First-principles data

[hybrid DFT (HSE06)] Ca2MgCo2 in Immm (remark: doubtful): V/N = 24.2 Å^3/atom
[hybrid DFT (HSE06)] Ti2Ru3IrAl2 in P4/mmm: ΔE_f = -1.07 eV per atom
[HISS] Ni₄PdCo in P3m1, -1.2% strain applied along the [11-20] axis (remark: doubtful: the cell isn't fully relaxed): density of states within about 0.2 eV of the Fermi energy = 0.286 states/eV per atom, spin polarization ratio near the Fermi energy = -21.47 %, maximum spin magnetic moment on a single atom = 1.997 Bohr magnetons, E_strained − E_unstrained = -50.74 meV per atom, applied uniaxial stress (σ > 0 for tension) = -4.127 GPa
[HLE17] Sn₃HfSSe₇ in P3m1: m_h* (harmonic average over directions) = 0.360 m₀
[PET-MAD-S 1.6 (machine-learned potential)] In₄As₂NP in Cm, 0.5 GPa: V/N = 23.9 Å^3/atom
[PET-OMat-S (machine-learned potential)] ZrHfSi₂O₈ in I-4, (001) in-plane biaxial strain of +1.2%: E_strained − E_unstrained = 4.238 meV per atom, average in-plane stress (σ_xx + σ_yy)/2 (tensile > 0) = 5.556 GPa
[MACE-MPA-0 (machine-learned potential)] EuSb₂O₄I in P4/mmm: Voigt–Reuss–Hill shear modulus = 29.89 GPa, modulus of elasticity (Hill average) = 79.35 GPa, elastic stiffness coefficient c11 = 140.0 GPa, elastic stiffness coefficient c12 = 90.86 GPa, elastic stiffness coefficient c13 = 41.74 GPa, elastic stiffness coefficient c33 = 95.54 GPa
[DFT (PBEsol)] ordered Ca₀.₈Ba₀.₂Te in I4/mmm: electron effective mass m* = 0.34 m₀
[optB88-vdW] ZnPtTi₄ in P4/mmm: density of states within about 0.2 eV of the Fermi energy = 0.741 states/eV per atom
[vdW-DF2] L12 Fe3Ga in Pm-3m, -2% biaxial strain in the (001) plane: density of states within about 0.2 eV of the Fermi energy = 0.557 states/eV per atom, ⟨v_F⟩ = 2.669 10⁵ m/s, spin polarization ratio near the Fermi energy = -32.92 %, maximum spin magnetic moment on a single atom = 2.377 Bohr magnetons, E_strained − E_unstrained = 3.795 meV per atom, average in-plane stress (σ_xx + σ_yy)/2 (tensile > 0) = -2.599 GPa [lab value: unstrained Fe3Ga (Fm-3m): ordered moment 1.7 μB (for Fe)]
[DFT (r2SCAN)] Cu₄InMg in F-43m: ρ = 7.669 g/cm3, average nearest-neighbor distance ⟨d_NN⟩ = 2.608 angstrom, cell parameter a = 6.984 angstrom, average of the 16 shortest interatomic distances from the In site = 2.928 angstrom [lab value: a = 7.059 Å (diffraction)]
[DFT (r2SCAN)] NiHfP in P-6m2, (0001) in-plane biaxial strain of -1.2%: ε_⊥ (normal to the (0001) plane) = 1.115 %
[PET-OMAD-S+D3(BJ) (machine-learned potential)] YTeI in Pmmn: lowest zone-center optical phonon frequency (negative if imaginary) = 35.83 cm^-1
[PET-OMAD-S (machine-learned potential)] VTi₅C₃ in P31m: lowest zone-center optical phonon frequency (negative if imaginary) = 234.7 cm^-1
[TPSS] TiTlAuAg₂S₄ in P-42m: calculated lowest direct band-gap energy E_dir = 1.784 eV
[DFT (r2SCAN)] Ag₂BaS₂ in P-3m1: V/N = 24.1 Å^3/atom [lab value: volume 23.97 Å³/atom (diffraction)]
[DD-r2SCANH] tetragonal TiPbO₃, +2% strain applied along the [100] axis: calculated band gap E_g = 3.32 eV
[r2SCAN+rVV10] AlInS2 in R-3m: density of states within about 0.2 eV of the Fermi energy = 0.065 states/eV per atom
[DFT (PBEsol)] SrO in P6₃mc, cell parameters taken from BaO: lowest zone-center optical phonon frequency (negative if imaginary) = 61.46 cm^-1, mean clamped-ion dielectric constant = 3.470, orientationally averaged refractive index in the long-wavelength limit = 1.863, birefringence (n_e − n_o) = 0.082 [lab value: unstrained SrO (rock-salt, Fm-3m): electronic permittivity 3.2, refractive index 1.87 (at 589 nm)]
[DFT-LDA] NiPdAu2Sn8 in I4/mmm: density of states within about 0.4 eV of the Fermi energy = 0.463 states/eV per atom
[DFT (PBEsol)] Sn2Ge3Si3 in Pm: ΔE_f = 0.08 eV per atom
[r2SCAN+rVV10] Ge₂PtSe₅S in Cm: calculated band gap E_g = 0.57 eV
[AK13] AuBS₂ in P2₁: m_h* (harmonic average over directions) = 0.774 m₀
[rVV10] CuF₃ in C2/m, (001) in-plane biaxial strain of -1.6%: net magnetic moment μ = 0.50 μ_B/atom
[DFT (r2SCAN)] SnZnSc₂O₆ in R3, +1% strain applied along the [0001] axis: V/N = 11.7 Å^3/atom
[WC] AuGa in I41/amd: ΔE_f = -0.10 eV per atom
[MACE-MPA-0 (machine-learned potential)] IrAgK₂Cl₆ in P-3m1, +0.5% strain applied along the [1-100] axis: E_strained − E_unstrained = 0.038 meV per atom, applied uniaxial stress (σ > 0 for tension) = 0.083 GPa
[MS0] Mg2CdZnS4 in R3m: ΔE_f = -1.16 eV per atom
[DFT (r2SCAN)] B₅N₄P in I-4: m_h* (harmonic average over directions) = 0.542 m₀
[PBEsol+DMFT] hexagonal MoP, (0001) in-plane biaxial strain of +0.5%: largest paramagnetic-state d-shell local moment at long times = 0.091 Bohr magnetons, largest unscreened (instantaneous) d-shell local moment = 1.718 Bohr magnetons, quasiparticle mass enhancement = 1.093
[r2SCAN+SOC] L12 PtFe₃: density of states within about 0.2 eV of the Fermi energy = 0.967 states/eV per atom, maximum spin magnetic moment on a single atom = 3.055 Bohr magnetons, largest absolute orbital contribution to an atom's magnetic moment = 0.087 Bohr magnetons [lab value: ordered moment 2.7 μB (ordered fcc, for Fe)]
[DFT (r2SCAN)] cubic antiperovskite SnSr₃O: ΔE_f = -1.71 eV per atom